rSCAN gives rock-salt InN (space group Fm-3m) a volume of 13 Å³/atom. In the lab, InN (P63mc) shows a volume of 15.39 Å³/atom (diffraction). r²SCAN+rVV10 predicts that LaCoGeN (space group P4/nmm, no. 129) has a volume of 16 Å³/atom. r2SCAN meta-GGA predicts that BaCuSeF (space group P4/nmm) has a volume of 20 Å³/atom. r2SCAN meta-GGA gives β-HCoO2 a volume of 8 Å³/atom. Measurements on HCoO2 (P63/mmc) find a volume of 7.77 Å³/atom (diffraction).